Experiment gives YInO3 (P63cm) a volume of 13.86 Å³/atom (diffraction). MACE-MPA-0 (machine-learned potential) predicts that yttrium indium oxide (YInO3) (R3c, no. 161) has a V/N of 14.1 Å³/atom.
DFT (PBEsol) predicts that InGaO3 II (uniaxial strain ε = +0.5% along [0001]) has a low-frequency dielectric constant of 12.6.
In the lab, SiC (phase not stated) shows a bulk modulus of 224 GPa. DFT (PBE) gives B1 silicon carbide a B0 of 245 GPa.
DFT-LDA predicts that SnGa4Te7 (P-3m1, no. 164) (with the lattice vectors of GeGa4Te7) has an average DOS within approximately ±0.4 eV of the Fermi level of 0.434 states/eV per atom.
DFT (r2SCAN) predicts that PdNi3Si4 (Amm2, no. 38) has an average DOS within approximately ±0.2 eV of the Fermi level of 0.254 states/eV per atom.
DFT-LDA predicts that Pb2ZrSnO6 (I4/m, no. 87) (4 GPa) has a calculated band-gap energy of 2.20 eV.
PET-MAD-S 1.6 (machine-learned potential) gives PtPd2Cd (C2/m, no. 12) (+2.25% isotropic strain within the (100) plane) an average in-plane normal stress (+ tensile, − compressive) of 4.204 GPa.
DFT (PBEsol) predicts that GaVCGe (P3m1, no. 156) has a cell parameter along the c axis of 13.78 Å, a mass density of 5.631 g/cc and a mean nearest-neighbour (NN) spacing of 2.095 Å.
DFT (r2SCAN) gives ZrV4N5 (Immm, no. 71) (uniaxial strain ε = +1.2% along [100]) a lattice parameter along the a axis of 3.026 Å, a unit-cell parameter b of 4.213 Å, a cell parameter along the c axis of 14.91 Å, a mass density of 6.380 g/cc, a mean nearest-neighbour (NN) spacing of 2.048 Å and a smallest first-neighbour distance of nitrogen of 2.022 Å.
DFT (r2SCAN) gives Al2B3N3P2 (Cm, no. 8) a smallest first-neighbour distance of aluminum of 1.875 Å and a longest center-to-vertex distance in the Al coordination polyhedron of 1.904 Å.
DFT (PBEsol) predicts that MnFeCo3Ni3 (R-3m, no. 166) (+0.75% isotropic strain within the (0001) plane) has a lattice strain perpendicular to the (0001) planes of -0.342 %.
DFT (PBE) predicts that a sheet of Pb3Ge5S3Se5 has a calculated band-gap energy of 0.80 eV.
DFT (PBEsol) gives manganese(II) sulfide (MnS) (P6_3/mmc, no. 194) (with the lattice vectors of MnSe) a mean nearest-neighbour (NN) spacing of 2.604 Å and a ⟨dNN⟩ (S site, 6-fold coordination) of 2.604 Å.
DFT (PBEsol) gives zirconium titanate (ZrTiO4) (Cmmm, no. 65) (+1.5% [100]/[010] shear strain) a frequency of the lowest Γ-point optical mode (negative values denote imaginary frequencies) of -165.5 cm-1.
DFT-LDA gives Hf3ZrO8 (Amm2, no. 38) (uniaxial strain ε = +2% along [001]) a calculated direct band gap of 4.434 eV.
WC predicts that MnTe (P63/mmc) (+2.4% biaxial strain in the (0001) plane) has a net magnetic moment μ of 1.11 μ_B/atom.
rSCAN gives an isolated sheet of Sn3PbO4 (uniaxial strain εyy = +0.8%, y in-plane and ⊥ shortest lattice vector) (remark: doubtful) a CBM depth below vacuum of 2.71 eV.
When Ge (Fd-3m) is measured, the bulk modulus is 77.2 GPa. PET-OMat-S (machine-learned potential) gives hexagonal-diamond germanium (P6_3/mmc, no. 194) a B0 of 52 GPa.
DFT (PBEsol) gives InGaAlN3 (P3m1, no. 156) (uniaxial strain ε = +1.2% along [0001]) a V/N of 12.5 Å³/atom.
r²SCAN+rVV10 predicts that GaAlB2N4 (P3m1, no. 156) has a me* of 0.41 m_0.
DFT (PBEsol) predicts that Mg3SeTe2 (Imm2) (+2.25% biaxial strain in the (010) plane) has a V/N of 31.5 Å³/atom.
DFT (PBEsol) gives BaSrZr2O6 (P4/mmm, no. 123) (+1.5% isotropic strain within the (001) plane) a lattice strain perpendicular to the (001) planes of -0.674 %.
DFT (PBEsol) predicts that scheelite-type hafnium germanate (20 GPa) (remark: doubtful) has a harmonic mean of the directional hole effective masses of 3.254 m_0.
SevenNet-l3i5 (machine-learned potential) predicts that TaRePb2Si2 (C2/m, no. 12) has a frequency of the lowest Γ-point optical mode (negative values denote imaginary frequencies) of -93.61 cm-1.
DFT (PBE) gives In3P2As (C222) a mass density of 4.885 g/cc, a mean nearest-neighbour (NN) spacing of 2.594 Å, a lattice parameter along the a axis of 6.021 Å, a unit-cell parameter b of 18.05 Å and a cell parameter along the c axis of 6.023 Å.
DFT (r2SCAN) predicts that Cd2HgS3 (I-4m2, no. 119) (+2% biaxial strain parallel to (001), zero out-of-plane strain) has a mean nearest-neighbour (NN) spacing of 2.585 Å, a smallest first-neighbour distance of cadmium of 2.581 Å and a longest center-to-vertex distance in the Cd coordination polyhedron of 2.584 Å.
revPBE+D3(BJ) predicts that AuCuSn2 (P-3m1, no. 164) (uniaxial strain ε = -1.5% along [1-100]) has a calculated band-gap energy of 0.00 eV.
DFT (PBEsol) predicts that Cr4ZnSiC2 (P-6m2) (+1.6% biaxial strain in the (0001) plane) has a V/N of 10.7 Å³/atom.
DFT (r2SCAN) gives lithium hexafluoroarsenate (LiAsF6) (R-3, no. 148) (-1.6% isotropic strain within the (0001) plane) (remark: doubtful: two programs disagree under PBEsol) a V/N of 11.0 Å³/atom.
DFT (PBE) gives Hf5ZrN6 (C2/m, no. 12) (-3% biaxial strain parallel to (001), zero out-of-plane strain) an average DOS within approximately ±0.4 eV of the Fermi level of 0.276 states/eV per atom.
revPBE+D3(BJ) gives wurtzite AlAs (P63mc) (+1% biaxial strain in the (0001) plane) a frequency of the lowest Γ-point optical mode (negative values denote imaginary frequencies) of 67.88 cm-1.
In the lab, unstrained Al0.25Ga0.25In0.5P (alloy, F-43m) shows a band gap of 2.25 eV (disordered alloy, at direct-indirect crossover composition). HSEsol predicts that In2GaAlP4 (Cm, no. 8) (-1% isotropic strain within the (001) plane) has a calculated band-gap energy of 2.00 eV.